strained cells' levels (r²SCAN, without spin-orbit coupling) predicts that LaSc3Te6 in C2/m (temperature: 900, bands: hse06, carriers: electrons, doping: 19) has a CBM deformation potential E_def of 2.5 eV. HSEsol gives bismuth magnesium titanate in R3 a mean atomic volume of 12 Å^3/atom. r2SCAN meta-GGA gives NaCa3Nb4O12 in Pmmn a mean atomic volume of 12 Å^3/atom. HSE06 hybrid DFT predicts that ScAlTeO6 in P42nm (temperature: 300) has a HSE06 lattice thermal conductivity κ_lat in the c direction at room temperature from the phonon Boltzmann equation of 17.68 W m-1 K-1. r2SCAN meta-GGA gives the (001) face of Cd4SeS3 in I-42m a surface formation energy of 0.6 J/m². rev-vdW-DF2 predicts that 3R-calcium disilicide has a mean atomic volume of 22 Å^3/atom. As measured, CaSi2 (P-3m1) has a volume of 22.25 Å³/atom (diffraction). r2SCAN meta-GGA predicts that Zn2Ga3RhO8 in R-3m has a net magnetization of 0.0 μB per atom. r2SCAN meta-GGA gives SrCu8Au4Zn in I4/mcm a G of 34 GPa and a Young's modulus of 94 GPa.